crystal & space group & method & remark & result & observed \\
\hline
HgMg$_3$Te$_4$ & P-43m & HSE06 & - & κ$_{ph}$(300 K) along a from HSE06 Boltzmann transport calculations 3.01 W/(m K); b-axis lattice thermal conductivity at 300 K (HSE06, phonon BTE) 3.01 W/(m K); HSE06 lattice thermal conductivity κ$_{lat}$ in the c direction at 300 K from the phonon Boltzmann equation 3.01 W/(m K); phonon mean-free-path at a normalised accumulated thermal conductivity of 0.5 at 300 K (Peierls–Boltzmann equation, HSE06) 48.9 nm; HSE06-BTE average κ$_{lat}$ at 300 K with no isotope scattering 3.07 W/(m K); relative contribution of four-phonon processes to the scattering of heat-carrying modes at 300 K, from the Boltzmann transport equation with HSE06 22.6 % & - \\
AlCaLaO$_4$ & I4mm & HSE06 & - & κ$_{ph}$(300 K) along a from HSE06 Boltzmann transport calculations 7.20 W/(m K); b-axis lattice thermal conductivity at 300 K (HSE06, phonon BTE) 7.20 W/(m K); HSE06 lattice thermal conductivity κ$_{lat}$ in the c direction at 300 K from the phonon Boltzmann equation 4.76 W/(m K); phonon mean-free-path at a normalised accumulated thermal conductivity of 0.5 at 300 K (Peierls–Boltzmann equation, HSE06) 20.6 nm; HSE06-BTE average κ$_{lat}$ at 300 K with no isotope scattering 6.40 W/(m K); relative contribution of four-phonon processes to the scattering of heat-carrying modes at 300 K, from the Boltzmann transport equation with HSE06 12.7 % & - \\
Cu2GaTe3 & Cc & HSE06 & without scattering by electrons; metallic, and in good metals electrons carry most of the heat; the lattice part leaves out scattering by electrons, so may be too high & κ$_{ph}$(300 K) along a from HSE06 Boltzmann transport calculations 9.10 W/(m K); b-axis lattice thermal conductivity at 300 K (HSE06, phonon BTE) 8.53 W/(m K); HSE06 lattice thermal conductivity κ$_{lat}$ in the c direction at 300 K from the phonon Boltzmann equation 9.01 W/(m K); HSE06-BTE average κ$_{lat}$ at 300 K with no isotope scattering 8.93 W/(m K); κ$_{ph}$ at 300 K along the most thermally conductive direction, from the BTE at the HSE06 level 9.34 W/(m K) & - \\
CrO$_2$ (chromium dioxide) & Pnma & HSE06 & without scattering by spins & κ$_{ph}$(300 K) along a from HSE06 Boltzmann transport calculations 17.88 W/(m K); b-axis lattice thermal conductivity at 300 K (HSE06, phonon BTE) 40.50 W/(m K); HSE06 lattice thermal conductivity κ$_{lat}$ in the c direction at 300 K from the phonon Boltzmann equation 15.04 W/(m K); HSE06-BTE average κ$_{lat}$ at 300 K with no isotope scattering 24.59 W/(m K); κ$_{ph}$ at 300 K along the most thermally conductive direction, from the BTE at the HSE06 level 40.50 W/(m K) & - \\
Ga$_4$O$_8$Sn & C2/m & HSE06 & - & κ$_{ph}$(300 K) along a from HSE06 Boltzmann transport calculations 8.47 W/(m K); b-axis lattice thermal conductivity at 300 K (HSE06, phonon BTE) 19.43 W/(m K); HSE06 lattice thermal conductivity κ$_{lat}$ in the c direction at 300 K from the phonon Boltzmann equation 11.37 W/(m K); phonon mean-free-path at a normalised accumulated thermal conductivity of 0.5 at 300 K (Peierls–Boltzmann equation, HSE06) 52.9 nm; HSE06-BTE average κ$_{lat}$ at 300 K with no isotope scattering 13.32 W/(m K); relative contribution of four-phonon processes to the scattering of heat-carrying modes at 300 K, from the Boltzmann transport equation with HSE06 5.2 % & - \\
calcium ferrite-type strontium indate & - & HSE06 & - & κ$_{ph}$(300 K) along a from HSE06 Boltzmann transport calculations 5.04 W/(m K); b-axis lattice thermal conductivity at 300 K (HSE06, phonon BTE) 9.60 W/(m K); HSE06 lattice thermal conductivity κ$_{lat}$ in the c direction at 300 K from the phonon Boltzmann equation 4.56 W/(m K); phonon mean-free-path at a normalised accumulated thermal conductivity of 0.5 at 300 K (Peierls–Boltzmann equation, HSE06) 30.6 nm; HSE06-BTE average κ$_{lat}$ at 300 K with no isotope scattering 6.43 W/(m K); relative contribution of four-phonon processes to the scattering of heat-carrying modes at 300 K, from the Boltzmann transport equation with HSE06 4.5 % & - \\
Sr2ScSbO6 & P21/c & HSE06 & - & κ$_{ph}$(300 K) along a from HSE06 Boltzmann transport calculations 3.53 W/(m K); b-axis lattice thermal conductivity at 300 K (HSE06, phonon BTE) 3.83 W/(m K); HSE06 lattice thermal conductivity κ$_{lat}$ in the c direction at 300 K from the phonon Boltzmann equation 3.52 W/(m K); phonon mean-free-path at a normalised accumulated thermal conductivity of 0.5 at 300 K (Peierls–Boltzmann equation, HSE06) 24.0 nm; HSE06-BTE average κ$_{lat}$ at 300 K with no isotope scattering 3.64 W/(m K); relative contribution of four-phonon processes to the scattering of heat-carrying modes at 300 K, from the Boltzmann transport equation with HSE06 12.0 % & - \\
LuMoO4 & C2/c & HSE06 & without scattering by spins & κ$_{ph}$(300 K) along a from HSE06 Boltzmann transport calculations 5.55 W/(m K); b-axis lattice thermal conductivity at 300 K (HSE06, phonon BTE) 4.42 W/(m K); HSE06 lattice thermal conductivity κ$_{lat}$ in the c direction at 300 K from the phonon Boltzmann equation 5.71 W/(m K); HSE06-BTE average κ$_{lat}$ at 300 K with no isotope scattering 5.27 W/(m K); κ$_{ph}$ at 300 K along the most thermally conductive direction, from the BTE at the HSE06 level 5.78 W/(m K) & - \\
AgNdO$_2$ & R-3m & HSE06 & - & κ$_{ph}$(300 K) along a from HSE06 Boltzmann transport calculations 13.45 W/(m K); b-axis lattice thermal conductivity at 300 K (HSE06, phonon BTE) 13.45 W/(m K); HSE06 lattice thermal conductivity κ$_{lat}$ in the c direction at 300 K from the phonon Boltzmann equation 18.42 W/(m K); phonon mean-free-path at a normalised accumulated thermal conductivity of 0.5 at 300 K (Peierls–Boltzmann equation, HSE06) 117.6 nm; HSE06-BTE average κ$_{lat}$ at 300 K with no isotope scattering 15.49 W/(m K); relative contribution of four-phonon processes to the scattering of heat-carrying modes at 300 K, from the Boltzmann transport equation with HSE06 15.3 % & - \\
X2-Sc2SiO5 & C2/c & HSE06 & - & κ$_{ph}$(300 K) along a from HSE06 Boltzmann transport calculations 3.49 W/(m K); b-axis lattice thermal conductivity at 300 K (HSE06, phonon BTE) 2.85 W/(m K); HSE06 lattice thermal conductivity κ$_{lat}$ in the c direction at 300 K from the phonon Boltzmann equation 3.08 W/(m K); phonon mean-free-path at a normalised accumulated thermal conductivity of 0.5 at 300 K (Peierls–Boltzmann equation, HSE06) 17.0 nm; HSE06-BTE average κ$_{lat}$ at 300 K with no isotope scattering 3.09 W/(m K); relative contribution of four-phonon processes to the scattering of heat-carrying modes at 300 K, from the Boltzmann transport equation with HSE06 12.8 % & thermal conductivity 7.5 W/(m K) (monoclinic C2/c, single crystal, 303 K, undoped), thermal conductivity 2.41 W/(m K) (polycrystal, 295 K, hot disk) \\
OSZn$_2$ & I-42d & HSE06 & - & κ$_{ph}$(300 K) along a from HSE06 Boltzmann transport calculations 20.05 W/(m K); b-axis lattice thermal conductivity at 300 K (HSE06, phonon BTE) 20.05 W/(m K); HSE06 lattice thermal conductivity κ$_{lat}$ in the c direction at 300 K from the phonon Boltzmann equation 20.96 W/(m K); phonon mean-free-path at a normalised accumulated thermal conductivity of 0.5 at 300 K (Peierls–Boltzmann equation, HSE06) 184.1 nm; HSE06-BTE average κ$_{lat}$ at 300 K with no isotope scattering 21.37 W/(m K); relative contribution of four-phonon processes to the scattering of heat-carrying modes at 300 K, from the Boltzmann transport equation with HSE06 9.8 % & - \\
Al$_4$As$_4$SeZn & R3m & HSE06 & - & κ$_{ph}$(300 K) along a from HSE06 Boltzmann transport calculations 27.13 W/(m K); b-axis lattice thermal conductivity at 300 K (HSE06, phonon BTE) 27.13 W/(m K); HSE06 lattice thermal conductivity κ$_{lat}$ in the c direction at 300 K from the phonon Boltzmann equation 14.73 W/(m K); phonon mean-free-path at a normalised accumulated thermal conductivity of 0.5 at 300 K (Peierls–Boltzmann equation, HSE06) 114.3 nm; HSE06-BTE average κ$_{lat}$ at 300 K with no isotope scattering 23.43 W/(m K); relative contribution of four-phonon processes to the scattering of heat-carrying modes at 300 K, from the Boltzmann transport equation with HSE06 12.0 % & - \\
CaNiO$_6$Si$_2$ & C2/c & HSE06 & without scattering by spins & κ$_{ph}$(300 K) along a from HSE06 Boltzmann transport calculations 5.92 W/(m K); b-axis lattice thermal conductivity at 300 K (HSE06, phonon BTE) 5.36 W/(m K); HSE06 lattice thermal conductivity κ$_{lat}$ in the c direction at 300 K from the phonon Boltzmann equation 9.64 W/(m K); HSE06-BTE average κ$_{lat}$ at 300 K with no isotope scattering 7.09 W/(m K); κ$_{ph}$ at 300 K along the most thermally conductive direction, from the BTE at the HSE06 level 9.83 W/(m K) & - \\
HfO$_8$Sr$_6$ & Fm-3m & HSE06 & - & κ$_{ph}$(300 K) along a from HSE06 Boltzmann transport calculations 4.51 W/(m K); b-axis lattice thermal conductivity at 300 K (HSE06, phonon BTE) 4.51 W/(m K); HSE06 lattice thermal conductivity κ$_{lat}$ in the c direction at 300 K from the phonon Boltzmann equation 4.51 W/(m K); phonon mean-free-path at a normalised accumulated thermal conductivity of 0.5 at 300 K (Peierls–Boltzmann equation, HSE06) 35.6 nm; HSE06-BTE average κ$_{lat}$ at 300 K with no isotope scattering 4.53 W/(m K); relative contribution of four-phonon processes to the scattering of heat-carrying modes at 300 K, from the Boltzmann transport equation with HSE06 5.8 % & - \\
CaLiSb & Pnma & HSE06 & - & κ$_{ph}$(300 K) along a from HSE06 Boltzmann transport calculations 4.06 W/(m K); b-axis lattice thermal conductivity at 300 K (HSE06, phonon BTE) 4.24 W/(m K); HSE06 lattice thermal conductivity κ$_{lat}$ in the c direction at 300 K from the phonon Boltzmann equation 2.77 W/(m K); phonon mean-free-path at a normalised accumulated thermal conductivity of 0.5 at 300 K (Peierls–Boltzmann equation, HSE06) 29.0 nm; HSE06-BTE average κ$_{lat}$ at 300 K with no isotope scattering 3.74 W/(m K); relative contribution of four-phonon processes to the scattering of heat-carrying modes at 300 K, from the Boltzmann transport equation with HSE06 9.0 % & - \\
La$_2$ZnTiO$_6$ (lanthanum zinc titanate) & P2$_1$/c & HSE06 & - & κ$_{ph}$(300 K) along a from HSE06 Boltzmann transport calculations 3.44 W/(m K); b-axis lattice thermal conductivity at 300 K (HSE06, phonon BTE) 2.64 W/(m K); HSE06 lattice thermal conductivity κ$_{lat}$ in the c direction at 300 K from the phonon Boltzmann equation 3.47 W/(m K); phonon mean-free-path at a normalised accumulated thermal conductivity of 0.5 at 300 K (Peierls–Boltzmann equation, HSE06) 32.4 nm; HSE06-BTE average κ$_{lat}$ at 300 K with no isotope scattering 3.13 W/(m K); relative contribution of four-phonon processes to the scattering of heat-carrying modes at 300 K, from the Boltzmann transport equation with HSE06 6.0 % & - \\
Au$_2$Sc$_7$Te$_2$ & Imm2 & HSE06 & without scattering by electrons; metallic, and in good metals electrons carry most of the heat; the lattice part leaves out scattering by electrons, so may be too high & κ$_{ph}$(300 K) along a from HSE06 Boltzmann transport calculations 1.94 W/(m K); b-axis lattice thermal conductivity at 300 K (HSE06, phonon BTE) 2.03 W/(m K); HSE06 lattice thermal conductivity κ$_{lat}$ in the c direction at 300 K from the phonon Boltzmann equation 1.69 W/(m K); HSE06-BTE average κ$_{lat}$ at 300 K with no isotope scattering 1.89 W/(m K); κ$_{ph}$ at 300 K along the most thermally conductive direction, from the BTE at the HSE06 level 2.03 W/(m K) & - \\
AlSe$_3$Si & P-31m & HSE06+D3 & - & κ$_{ph}$(300 K) along a from HSE06 Boltzmann transport calculations 13.43 W/(m K); b-axis lattice thermal conductivity at 300 K (HSE06, phonon BTE) 13.43 W/(m K); HSE06 lattice thermal conductivity κ$_{lat}$ in the c direction at 300 K from the phonon Boltzmann equation 2.48 W/(m K); relative contribution of four-phonon processes to the scattering of heat-carrying modes at 300 K, from the Boltzmann transport equation with HSE06 3.8 %; κ$_{ph}$ at 300 K along the most thermally conductive direction, from the BTE at the HSE06 level 13.43 W/(m K); phonon mean-free-path at a normalised accumulated thermal conductivity of 0.5 at 300 K (Peierls–Boltzmann equation, HSE06) 67.2 nm & - \\
pekovite (B$_2$O$_8$Si$_2$Sr) & - & HSE06 & - & κ$_{ph}$(300 K) along a from HSE06 Boltzmann transport calculations 5.91 W/(m K); b-axis lattice thermal conductivity at 300 K (HSE06, phonon BTE) 6.01 W/(m K); HSE06 lattice thermal conductivity κ$_{lat}$ in the c direction at 300 K from the phonon Boltzmann equation 5.20 W/(m K); phonon mean-free-path at a normalised accumulated thermal conductivity of 0.5 at 300 K (Peierls–Boltzmann equation, HSE06) 40.4 nm; HSE06-BTE average κ$_{lat}$ at 300 K with no isotope scattering 5.84 W/(m K); relative contribution of four-phonon processes to the scattering of heat-carrying modes at 300 K, from the Boltzmann transport equation with HSE06 10.1 % & - \\
CaWO$_4$ (calcium tungstate) & I4$_1$/a & HSE06 & - & κ$_{ph}$(300 K) along a from HSE06 Boltzmann transport calculations 2.41 W/(m K); b-axis lattice thermal conductivity at 300 K (HSE06, phonon BTE) 2.41 W/(m K); HSE06 lattice thermal conductivity κ$_{lat}$ in the c direction at 300 K from the phonon Boltzmann equation 2.30 W/(m K); phonon mean-free-path at a normalised accumulated thermal conductivity of 0.5 at 300 K (Peierls–Boltzmann equation, HSE06) 7.5 nm; HSE06-BTE average κ$_{lat}$ at 300 K with no isotope scattering 2.38 W/(m K); relative contribution of four-phonon processes to the scattering of heat-carrying modes at 300 K, from the Boltzmann transport equation with HSE06 5.9 % & thermal conductivity 4.6 W/(m K) (single crystal) \\
Mg2TaN3 & Cmc21 & HSE06 & - & κ$_{ph}$(300 K) along a from HSE06 Boltzmann transport calculations 30.25 W/(m K); b-axis lattice thermal conductivity at 300 K (HSE06, phonon BTE) 31.19 W/(m K); HSE06 lattice thermal conductivity κ$_{lat}$ in the c direction at 300 K from the phonon Boltzmann equation 36.09 W/(m K); phonon mean-free-path at a normalised accumulated thermal conductivity of 0.5 at 300 K (Peierls–Boltzmann equation, HSE06) 182.0 nm; HSE06-BTE average κ$_{lat}$ at 300 K with no isotope scattering 33.18 W/(m K); relative contribution of four-phonon processes to the scattering of heat-carrying modes at 300 K, from the Boltzmann transport equation with HSE06 2.1 % & - \\
Mg$_4$N$_4$Ti & P-1 & HSE06 & - & κ$_{ph}$(300 K) along a from HSE06 Boltzmann transport calculations 12.52 W/(m K); b-axis lattice thermal conductivity at 300 K (HSE06, phonon BTE) 12.85 W/(m K); HSE06 lattice thermal conductivity κ$_{lat}$ in the c direction at 300 K from the phonon Boltzmann equation 12.41 W/(m K); phonon mean-free-path at a normalised accumulated thermal conductivity of 0.5 at 300 K (Peierls–Boltzmann equation, HSE06) 48.0 nm; HSE06-BTE average κ$_{lat}$ at 300 K with no isotope scattering 13.16 W/(m K); relative contribution of four-phonon processes to the scattering of heat-carrying modes at 300 K, from the Boltzmann transport equation with HSE06 3.9 % & - \\
orthorhombic O$_5$TiY$_2$ & - & HSE06 & - & κ$_{ph}$(300 K) along a from HSE06 Boltzmann transport calculations 5.77 W/(m K); b-axis lattice thermal conductivity at 300 K (HSE06, phonon BTE) 9.78 W/(m K); HSE06 lattice thermal conductivity κ$_{lat}$ in the c direction at 300 K from the phonon Boltzmann equation 6.24 W/(m K); phonon mean-free-path at a normalised accumulated thermal conductivity of 0.5 at 300 K (Peierls–Boltzmann equation, HSE06) 53.8 nm; HSE06-BTE average κ$_{lat}$ at 300 K with no isotope scattering 7.28 W/(m K); relative contribution of four-phonon processes to the scattering of heat-carrying modes at 300 K, from the Boltzmann transport equation with HSE06 2.9 % & - \\
CuPt-ordered AlAs$_2$Ga & R3m & HSE06 & - & κ$_{ph}$(300 K) along a from HSE06 Boltzmann transport calculations 46.44 W/(m K); b-axis lattice thermal conductivity at 300 K (HSE06, phonon BTE) 46.44 W/(m K); HSE06 lattice thermal conductivity κ$_{lat}$ in the c direction at 300 K from the phonon Boltzmann equation 39.24 W/(m K); phonon mean-free-path at a normalised accumulated thermal conductivity of 0.5 at 300 K (Peierls–Boltzmann equation, HSE06) 211.6 nm; HSE06-BTE average κ$_{lat}$ at 300 K with no isotope scattering 44.87 W/(m K); relative contribution of four-phonon processes to the scattering of heat-carrying modes at 300 K, from the Boltzmann transport equation with HSE06 10.0 % & Al0.5Ga0.5As (alloy, F-43m): thermal conductivity 11 W/(m K) (alloy) \\
hexagonal lanthanum oxysulfide & P-3m1 & HSE06 & - & κ$_{ph}$(300 K) along a from HSE06 Boltzmann transport calculations 11.27 W/(m K); b-axis lattice thermal conductivity at 300 K (HSE06, phonon BTE) 11.27 W/(m K); HSE06 lattice thermal conductivity κ$_{lat}$ in the c direction at 300 K from the phonon Boltzmann equation 7.94 W/(m K); phonon mean-free-path at a normalised accumulated thermal conductivity of 0.5 at 300 K (Peierls–Boltzmann equation, HSE06) 67.4 nm; HSE06-BTE average κ$_{lat}$ at 300 K with no isotope scattering 10.18 W/(m K); Γ$_{4ph}$/Γ$_{total}$ of heat-carrying phonons (HSE06, 300 K) 4 % & thermal conductivity 0.05 W/(cm K) (hexagonal, single crystal) \\
AuPb$_4$Rb$_3$ & Pmmn & HSE06 & - & κ$_{ph}$(300 K) along a from HSE06 Boltzmann transport calculations 0.25 W/(m K); b-axis lattice thermal conductivity at 300 K (HSE06, phonon BTE) 0.23 W/(m K); HSE06 lattice thermal conductivity κ$_{lat}$ in the c direction at 300 K from the phonon Boltzmann equation 0.58 W/(m K); phonon mean-free-path at a normalised accumulated thermal conductivity of 0.5 at 300 K (Peierls–Boltzmann equation, HSE06) 11.0 nm; HSE06-BTE average κ$_{lat}$ at 300 K with no isotope scattering 0.35 W/(m K); relative contribution of four-phonon processes to the scattering of heat-carrying modes at 300 K, from the Boltzmann transport equation with HSE06 15.3 % & - \\
Sm3Au3Bi4 & I-43d & HSE06 & - & κ$_{ph}$(300 K) along a from HSE06 Boltzmann transport calculations 1.29 W/(m K); b-axis lattice thermal conductivity at 300 K (HSE06, phonon BTE) 1.29 W/(m K); HSE06 lattice thermal conductivity κ$_{lat}$ in the c direction at 300 K from the phonon Boltzmann equation 1.29 W/(m K); phonon mean-free-path at a normalised accumulated thermal conductivity of 0.5 at 300 K (Peierls–Boltzmann equation, HSE06) 40.6 nm; HSE06-BTE average κ$_{lat}$ at 300 K with no isotope scattering 1.36 W/(m K); relative contribution of four-phonon processes to the scattering of heat-carrying modes at 300 K, from the Boltzmann transport equation with HSE06 4.3 % & - \\
BiO$_6$VZn$_2$ & P-1 & HSE06 & - & κ$_{ph}$(300 K) along a from HSE06 Boltzmann transport calculations 1.71 W/(m K); b-axis lattice thermal conductivity at 300 K (HSE06, phonon BTE) 1.88 W/(m K); HSE06 lattice thermal conductivity κ$_{lat}$ in the c direction at 300 K from the phonon Boltzmann equation 1.18 W/(m K); phonon mean-free-path at a normalised accumulated thermal conductivity of 0.5 at 300 K (Peierls–Boltzmann equation, HSE06) 17.3 nm; HSE06-BTE average κ$_{lat}$ at 300 K with no isotope scattering 1.61 W/(m K); relative contribution of four-phonon processes to the scattering of heat-carrying modes at 300 K, from the Boltzmann transport equation with HSE06 26.8 % & - \\
Be$_2$Te$_3$Zn & Cc & HSE06 & - & κ$_{ph}$(300 K) along a from HSE06 Boltzmann transport calculations 18.78 W/(m K); b-axis lattice thermal conductivity at 300 K (HSE06, phonon BTE) 16.85 W/(m K); HSE06 lattice thermal conductivity κ$_{lat}$ in the c direction at 300 K from the phonon Boltzmann equation 18.41 W/(m K); phonon mean-free-path at a normalised accumulated thermal conductivity of 0.5 at 300 K (Peierls–Boltzmann equation, HSE06) 226.0 nm; HSE06-BTE average κ$_{lat}$ at 300 K with no isotope scattering 19.50 W/(m K); relative contribution of four-phonon processes to the scattering of heat-carrying modes at 300 K, from the Boltzmann transport equation with HSE06 7.4 % & - \\
Al$_2$GeSe & I-42d & HSE06 & - & κ$_{ph}$(300 K) along a from HSE06 Boltzmann transport calculations 22.62 W/(m K); b-axis lattice thermal conductivity at 300 K (HSE06, phonon BTE) 22.62 W/(m K); HSE06 lattice thermal conductivity κ$_{lat}$ in the c direction at 300 K from the phonon Boltzmann equation 21.21 W/(m K); phonon mean-free-path at a normalised accumulated thermal conductivity of 0.5 at 300 K (Peierls–Boltzmann equation, HSE06) 243.9 nm; HSE06-BTE average κ$_{lat}$ at 300 K with no isotope scattering 23.47 W/(m K); relative contribution of four-phonon processes to the scattering of heat-carrying modes at 300 K, from the Boltzmann transport equation with HSE06 9.4 % & - \\
beta-RuP4 & P-1 & HSE06 & - & κ$_{ph}$(300 K) along a from HSE06 Boltzmann transport calculations 37.51 W/(m K); b-axis lattice thermal conductivity at 300 K (HSE06, phonon BTE) 36.98 W/(m K); HSE06 lattice thermal conductivity κ$_{lat}$ in the c direction at 300 K from the phonon Boltzmann equation 35.57 W/(m K); phonon mean-free-path at a normalised accumulated thermal conductivity of 0.5 at 300 K (Peierls–Boltzmann equation, HSE06) 164.0 nm; HSE06-BTE average κ$_{lat}$ at 300 K with no isotope scattering 38.29 W/(m K); relative contribution of four-phonon processes to the scattering of heat-carrying modes at 300 K, from the Boltzmann transport equation with HSE06 1.4 % & - \\
Ag2CdSnTe3S & Cm & HSE06 & - & κ$_{ph}$(300 K) along a from HSE06 Boltzmann transport calculations 1.34 W/(m K); b-axis lattice thermal conductivity at 300 K (HSE06, phonon BTE) 1.26 W/(m K); HSE06 lattice thermal conductivity κ$_{lat}$ in the c direction at 300 K from the phonon Boltzmann equation 1.21 W/(m K); phonon mean-free-path at a normalised accumulated thermal conductivity of 0.5 at 300 K (Peierls–Boltzmann equation, HSE06) 84.2 nm; HSE06-BTE average κ$_{lat}$ at 300 K with no isotope scattering 1.24 W/(m K); relative contribution of four-phonon processes to the scattering of heat-carrying modes at 300 K, from the Boltzmann transport equation with HSE06 21.1 % & - \\